According to PBE0, InScYN<sub>3</sub> [P3m1] has a calculated band gap of 2.96 eV.
According to vdW-DF, ordered Hf<sub>0.25</sub>Zr<sub>0.75</sub>S<sub>2</sub> [P-4m2] has a calculated band gap of 0.93 eV.
At the HSE06@PBE level, WMoO6 [Cmm2] shows a calculated band gap of 2.74 eV.
At the DFT (PBEsol) level, Cu<sub>2</sub>Sc [I4/mmm] (at 2.5 GPa) shows a calculated band gap of 0.00 eV.
At the DFT (PBEsol) level, ordered Cd<sub>0.5</sub>Zn<sub>0.5</sub>O [P-4m2] (+1% biaxial strain in the (100) plane, other dimensions held) shows a calculated band gap of 0.00 eV.
According to DFT (PBE), Ba2HfNbO6 [P4/mmm] (+6.75% shear strain between [001] and [110]) has a calculated band gap of 0.00 eV.
According to HSE06 hybrid DFT, CrPS<sub>4</sub> [C2/m] has a calculated band gap of 2.02 eV. In experiments on it, the optical gap is 1.4 eV (optical absorption edge).
According to DFT (PBE), CoNiCu [Imm2] (+3% biaxial strain in the (100) plane, other dimensions held) has a calculated band gap of 0.00 eV.